Simulation summary

| Crystal | Space group | System | Functional | Remark | Result | expt. |
|---|---|---|---|---|---|---|
| Cu2MgSiTeSe3 | Cm | (111) surface | DFT-r2SCAN | - | surface energy per unit area 0.43 J/m2 | - |
| BeHgSi2P4 | I-4 | (110) surface | DFT-r2SCAN | - | surface energy per unit area 0.89 J/m2 | - |
| HfAl8C7(10-14) slab | R-3m, no. 166 | - | DFT-r2SCAN | - | adsorption energy of intact H2 (r²SCAN) -0.10 eV | - |
| NaGaSiO4 | P63, no. 173 | - | DFT-r2SCAN | - | STH level depth 2.40 eV; hole self-trapping energy 0.97 eV; STH level depth on oxygen 2.40 eV | - |
| TiPt6Ga | P4/mmm, no. 123 | H at an interstitial site | BEEF-vdW | - | binding energy (BE) of one additional H atom -0.79 eV; ΔV_rel(H_i) 3.8 Å3; H-induced change in net cell magnetic moment (one atom added) 0.00 Bohr magnetons | - |
| Y3GeS2(10-13) slab | P-3m1, no. 164 | - | r²SCAN+rVV10 | - | surface energy per unit area 1.02 J/m2 | - |
| TiS3 | P21/m | - | vdW-DF-cx | - | cell volume per atom 18.0 Å³/atom | volume 18.12 Å³/atom (293 K, diffraction) |
| CsMg4P3 | P4/mmm, no. 123 | - | r²SCAN+rVV10 | - | net magnetization 0.00 μB per atom | - |
| CdGaSbTe(010) slab | Pmn21, no. 31 | against: TiO2 | r²SCAN+rVV10 | - | E_vac − E_VBM (semilocal DFT) 4.74 eV; E_vac − E_CBM (semilocal DFT) 3.86 eV | - |
| Ag2CdSnSe3S | Cm | - | r²SCAN+rVV10 | - | formation energy from the elements -0.39 eV/atom | - |
| perovskite calcium titanium oxide | Pnma, no. 62 | Cu at an interstitial site | r²SCAN, against HSE06's band edges | - | deepest defect level measured from the nearest band edge 1.66 eV | - |
| CaZn2Ga(001) slab | Amm2, no. 38 | - | DFT-r2SCAN | - | adsorption energy of intact N2 (r²SCAN) -0.29 eV | - |
| Ca2GdO3 | P-3m1, no. 164 | - | r²SCAN+rVV10 | - | max. atomic moment 6.95 Bohr magnetons; net magnetization 0.00 T; magnitude of the spin polarization at the Fermi level 0.00 %; E(lowest non-FM order) − E(FM) -34 meV per magnetic atom | - |
| Zr5Hg2In(100) slab | I4/mmm, no. 139 | - | DFT-r2SCAN | - | surface energy per unit area 1.51 J/m2 | - |
| Y2CdGe2 | P4/mbm, no. 127 | - | DFT-r2SCAN | - | average formation energy E_f for a vacancy set 1.58 eV | - |
| SrNd2Al2O7 | I4/mmm | (001) surface | DFT-r2SCAN | - | surface energy per unit area 1.26 J/m2 | - |
| TlY6S4(130) slab | Cmcm, no. 63 | - | DFT-r2SCAN | - | adsorption energy of intact H2 (r²SCAN) -0.22 eV | - |
| VMo2O6 | P42/mnm | (110) surface | DFT-r2SCAN | - | workfunction 5.14 eV | - |
| β-Nb2C | P-31m | interstitial Fe | DFT-r2SCAN | - | binding energy (BE) of one additional Fe atom -3.36 eV; ΔV_rel(Fe_i) 11.6 Å3; Fe-induced change in net cell magnetic moment (one atom added) 1.69 Bohr magnetons | - |
| Hf3ZrN2 | C2/m | interstitial O | DFT-r2SCAN | - | binding energy (BE) of one additional O atom 5.43 eV; ΔV_rel(O_i) -1.5 Å3; O-induced change in net cell magnetic moment (one atom added) 0.00 Bohr magnetons | - |
| pyrochlore Y2Mn2O7 | - | - | r²SCAN+U | - | K0 205 GPa | - |
| Zn15PtO16 | Cm, no. 8 | - | DFT-r2SCAN | - | formation energy from the elements -1.47 eV/atom | - |
| Sc2BiSe(10-10) slab | P63/mmc, no. 194 | - | DFT-r2SCAN | - | workfunction 3.94 eV | - |
| SrZnIn3(112) slab | I4mm, no. 107 | - | RPBE | relaxed again to a volume 9% larger than its try's | nitrogen adsorption energy calculated with the RPBE functional 0.75 eV | - |